DFT results

* MgSb₂ (010) surface (space group P2₁/m), 4.0 Å film: DFT (PBE) density of states within about 0.2 eV of the Fermi level 0.426 states/eV per atom
* MoAsI (space group R3m): DFT (LDA) (remark: doubtful: it includes the strain energy of another functional's geometry) formation energy -0.2 eV/atom
* MnNbO₄ (space group Cmmm), point defect W_Nb, 1 in 6: DFT (PBEsol) substitution energy 2.1 eV
* NbP (110) surface (space group I4₁md), 4.7 Å film: DFT (PBEsol) (remark: doubtful) work function 4.7 eV
* Ga₄Al₂P₅As (space group Cm): SevenNet-0 (machine-learned potential) shear modulus (Hill average) 31.16 GPa, Young's modulus (Hill average) 82.01 GPa, Poisson's ratio (Hill average) 0.316, Vickers hardness (empirical estimate) 4.705 GPa
* rock-salt TiN (space group Fm3̄m): PW91 (remark: doubtful: it includes the strain energy of another functional's geometry) formation energy -1.7 eV/atom [measured: formation enthalpy -336.2 kJ/mol (B1, 298 K)]
* GaAlN2 (space group P3m1), Ge substituting for N (site 6 of 6), 1 in 24: DFT (LDA) (remark: doubtful: it includes the strain energy of another functional's geometry) substitution energy 6.6 eV
* B1 CdO: DFT (r2SCAN) lattice constant a 4.724 Å, density 8.089 g/cm³, mean distance to the nearest neighbour 2.362 Å, mean distance from Cd to its 6 nearest neighbours 2.362 Å [measured: a = 4.698 Å (cubic), density 8.15 g/cm³ (293 K, crystalline)]
* Cd2AsCl (space group P3m1): MACE-MPA-0 (machine-learned potential) volume 32 Å³/atom
* SiO₂ (space group P6₃22): HSE06@PBE calculated widest gap near the Fermi level 7.240 eV, calculated gap between filled and empty levels 7.240 eV [measured: SiO2 (phase not stated): band gap 9.0 eV (indirect)]
* Ta₃VNb₂N₆ (space group P31m): DFT (PBEsol) calculated band gap 0.0 eV
* TaNb₂P₃ (space group P6̄m2), point defect Vac_P (q = 0) (next to 3 Nb and 3 Ta), 24-atom cell, from the pure elements: DFT (PBE) formation energy 4.2 eV
* Ge₂PBr (space group Pmn2₁), atomically thin sheet, 2 layers: rev-vdW-DF2 (remark: doubtful) electron effective mass 0.38 m_e
* FeCoPd₂ (110) surface (space group Pmmm), 6.6 Å film: DFT (r2SCAN) (remark: doubtful: it includes the strain energy of another functional's geometry) surface energy 1.7 J/m2
* NbWS₂Se₂ (space group P6̄m2), point defect Sb_W, 25% Sb: GFN1-xTB (tight binding) (remark: doubtful: it relaxed to a cell whose proportions differ from the given one's by over 8%) density of states within about 0.4 eV of the Fermi level 0.696 states/eV per atom
* ordered Sn₀.₅Ge₀.₅SSe (space group Pm), atomically thin sheet, 2 layers: PBE+D3 calculated band gap 0.2 eV
* L12-ordered PtFe₃ (111) surface, 4.3 Å film: DFT (PBE) density of states within about 0.2 eV of the Fermi level 1.268 states/eV per atom, spin polarisation near the Fermi level -62.74 %, largest spin moment on one atom 2.899 μB
* 2-MnP₄ (010) surface (space group P1̄), 5.4 Å film: DFT (PBE) (remark: doubtful) mean distance to the nearest neighbour 2.210 Å, distance between the film's outermost nuclei 3.602 Å, shortest distance between two atoms 2.201 Å
* HfSn2Te3S2Se, sheet: DFT (PBE) (remark: doubtful: it includes the strain energy of another functional's geometry) formation energy -0.5 eV/atom
* CdAl₄ (101̄1) surface (space group R3̄m), 10.0 Å film: SevenNet-0 (machine-learned potential) surface energy 0.5 J/m2
* TiZr₂SiO₈ (space group C2/m): DFT (PBE) mean distance from Zr to its 6 nearest neighbours 2.095 Å
* M'-type YTaO₄ (010) surface, 16.6 Å film: HSE06@PBE electron affinity 2.8 eV
* ordered ZrSi₀.₅Ge₀.₅ (010) surface (space group Pmn2₁), 14.0 Å film: DFT (PBEsol) work function 2.7 eV
* CdI2-type MgI₂: CHGNet 0.3.0+D3(BJ) (machine-learned potential) volume 33 Å³/atom [measured: volume 34.18 Å³/atom (150 K, diffraction)]
* orthorhombic CrI₂, atomically thin sheet, 2 layers: PBE+D3(BJ) electron affinity 4.3 eV
* CoNiB₂ (space group P2₁/m): PET-OMat-S (machine-learned potential) volume 8 Å³/atom
* Ni₃Cl₅Br (space group Cm): rev-vdW-DF2 mean spacing of the layers 5.755 Å
* CaCdZn₂O₄ (space group Amm2): DFT (PBEsol) volume 15 Å³/atom
* Nb2CrB2 (space group P4/mbm), neutral N interstitial, 30-atom cell: DFT (r2SCAN) density of states within about 0.4 eV of the Fermi level 0.389 states/eV per atom
* Pd₃Pt₃Si₂Ge (space group Pm): PET-OMat-S (machine-learned potential) formation energy -0.6 eV/atom
* ZrTaC₂ (112̄0) surface (space group R3̄m), 6.4 Å film: DFT (PBE) (remark: doubtful: it includes the strain energy of another functional's geometry) surface energy 3.3 J/m2
* galena (PbS) (space group Fm3̄m): DFT (LDA) volume 25 Å³/atom [measured: volume 25.98 Å³/atom (200 K, diffraction)]